Simulation summary

r2SCAN run on (112̄0) Mg₂SeTe surface (R3̄m), d_slab = 12.1 Å finished: VBM depth below vacuum = 5.09 eV
rVV10 run on Bi₂OS₂ (P4/nmm), P substitutional on S (1-fold site), P doping level: 25% (remark: doubtful: the moment doesn't fit the electron count, so bands are partly filled on this k-mesh) finished: calculated widest DOS gap near the Fermi level EF = 0.287 eV, calculated HOMO-LUMO gap = 0.000 eV; vs experimental value: Bi2OS2 (P4/nmm): optical gap 0.99 eV (from a Tauc plot that assumes a direct transition, at an unstated temperature, by diffuse reflectance, on a powder)
PBEsol run on Ba₂ScSnO₆ (Fm3̄m), neutral H interstitial, vs. pure elements, 30 atoms/cell finished: defect formation enthalpy ΔHf = -1.80 eV
r2SCAN run on Zr₃Ti₃Ge₂Si (P31m), neutral Ti vacancy, vs. pure elements, 27 atoms/cell finished: defect formation enthalpy ΔHf = 3.19 eV